{"compound": "LiCu2F4", "space_group": "C2/m", "method": "r²SCAN", "theoretical density [g/cm^3]": 4.46, "energy relative to the most stable decomposition products [meV/atom]": 88, "crystal binding energy relative to isolated atoms [eV/atom]": 3.84, "DOS at EF [per eV per atom]": 0.25}
{"compound": "CuMn3Se4", "space_group": "I-42m", "method": "r2SCAN+rVV10", "volume per atom [Å³/atom]": 23.1}
{"compound": "ThGeTe", "space_group": "I4/mmm", "method": "GGA-PBE", "theoretical density [g/cm^3]": 8.73, "energy relative to the most stable decomposition products [meV/atom]": -87, "crystal binding energy relative to isolated atoms [eV/atom]": 5.14, "DOS at EF [per eV per atom]": 0.23, "measured": "ThGeTe (tetragonal): density = 8.97 g/cm³ (powder, X-ray density)"}
{"compound": "Co3FeS8", "space_group": "R-3", "method": "r²SCAN", "volume per atom [Å³/atom]": 15.4}
{"compound": "Ba3CeS7", "space_group": "Imm2", "method": "r2SCAN+rVV10", "volume per atom [Å³/atom]": 27.6}
{"compound": "NbO2F", "space_group": "Amm2", "method": "HSE", "theoretical smallest valence-to-conduction band separation at the same k-point [eV]": 4.51, "measured": "NbO2F (alloy, Pm-3m): band gap = 3.29 eV (UV-vis diffuse reflectance)"}
{"compound": "LiBeP", "space_group": "P4/nmm", "method": "r²SCAN", "theoretical density [g/cm^3]": 1.99, "energy relative to the most stable decomposition products [meV/atom]": -127, "crystal binding energy relative to isolated atoms [eV/atom]": 3.59, "measured": "density = 1.98 g/cm³ (anti-PbFCl type)"}
{"compound": "Bi3Sb", "space_group": "Pnma", "system": "orbitals: Bi Sb", "method": "r2SCAN+D4", "Bi p-projected share of the lowest unoccupied states of the isolated monolayer [%]": 87, "Sb s-orbital character of the CBM in the freestanding monolayer [%]": 4, "Sb p-projected share of the lowest unoccupied states of the isolated monolayer [%]": 1}